DFT results

Mg5SnS5Se [Pm] by PET-OMat-S (machine-learned potential) → volume 19.6 Å³/atom
Co3PdNi4 [C2/m, monoclinic], -1% biaxial strain parallel to (100) by SevenNet-0 (machine-learned potential) → volume 11.4 Å³/atom
ordered Si0.5Ge0.125Sn0.375 [P3m1, trigonal], -1.6% biaxial strain parallel to (0001) by N12 → volume 24.4 Å³/atom
SrCaPd2CuGe3 [P1] by hybrid DFT (HSE06) → volume 20.5 Å³/atom
CuBS2 [P21, monoclinic], -0.75% strain applied along the [001] axis by DFT (r2SCAN) → volume 15.7 Å³/atom
PbHg2ZnTe4 [R3m] by WC → volume 34.8 Å³/atom
LaZnGa [P63/mmc, hexagonal] by PET-OMat-S (machine-learned potential) → volume 23.5 Å³/atom
Au2AlFeO4 [R-3m] by HISS → volume 11.7 Å³/atom
Bi2Sb2Te3 [R-3m, rhombohedral] by r²SCAN+rVV10 → volume 33.3 Å³/atom
Pt7Ge [Fm-3m, cubic] by PET-OMat-S (machine-learned potential) → volume 15.6 Å³/atom
NpPt [Cmcm, orthorhombic], +3% biaxial strain parallel to (001) by DFT (r2SCAN) → volume 23.7 Å³/atom
Ca2ZnO3 [Immm] by TM → volume 12.5 Å³/atom
Mg2Mo4NiRh5 [I4/mmm, tetragonal] by PET-OMat-S (machine-learned potential) → volume 14.7 Å³/atom
chalcopyrite AgAlTe2, pressurized to 1.5 GPa by DFT (r2SCAN) → volume 29.8 Å³/atom [observed: AgAlTe2 (I-42d) at ambient pressure: volume 29.31 Å³/atom (diffraction)]
CH2Br2 [C2/c] by DFT (LDA) → volume 16.1 Å³/atom
Sc4RuCo [I422], at 4 GPa by SevenNet-l3i5 (machine-learned potential) → volume 18.9 Å³/atom
BaZnGa2Cd [I-4m2, tetragonal] by DFT (r2SCAN) → volume 23.6 Å³/atom
RhAg2Cu2Al5 [Cm] by hybrid DFT (HSE06) → volume 15.5 Å³/atom
TiGeO4 [Cmmm, orthorhombic] by DFT (PBEsol) → volume 9.9 Å³/atom
Mn2Au5Si [Pbam, orthorhombic] by PET-OMat-S (machine-learned potential) → volume 16.8 Å³/atom
PbZrN2 [R-3m, rhombohedral] by AM05 → volume 14.5 Å³/atom
Fe3Ge [Fm-3m], no spin by DFT (r2SCAN) → volume 10.9 Å³/atom [observed: Fe3Ge (P63/mmc): volume 12.21 Å³/atom (diffraction)]
W3Ti2Si2C7 [R3m, rhombohedral], pressurized to 6 GPa by DFT (r2SCAN) → volume 11.9 Å³/atom
zinc-blende ZnS [F-43m] by Stillinger-Weber (force field) → volume 19.7 Å³/atom [observed: volume 19.84 Å³/atom (diffraction)]
Sc5HfAg4 [P4/mmm] by r²SCAN+rVV10 → volume 20.3 Å³/atom
Fe3CuPtNi7 [Pmmm] by PET-OMat-S (machine-learned potential) → volume 11.6 Å³/atom
C8H20AuF6N4P [C2/m, monoclinic], pressurized to 2 GPa by SevenNet-l3i5+D3(BJ) (machine-learned potential) → volume 8.5 Å³/atom [observed: C8H20AuF6N4P (C2/m) at ambient pressure: volume 9.40 Å³/atom (90 K, diffraction)]
PbZn2S3 [P3m1, trigonal] by hybrid DFT (HSE06) → volume 24.2 Å³/atom
SrSnO3 [Imma, orthorhombic], +3.6% strain applied along the [010] axis by rigid-ion Morse (force field) → volume 13.7 Å³/atom [observed: unstrained SrSnO3 (Pnma): volume 13.13 Å³/atom (diffraction)]
Lu2Fe2O3Se2 [I4/mmm, tetragonal] by MACE-MPA-0 (machine-learned potential) → volume 16.1 Å³/atom
Ta3Hf4 [I4/mmm] by DFT (PBEsol) → volume 19.7 Å³/atom
Pd2Au5AgHg [P-1, triclinic], P-1 ordering, 100% unlike pairs by PET-MAD-S 1.6 (machine-learned potential) → volume 17.5 Å³/atom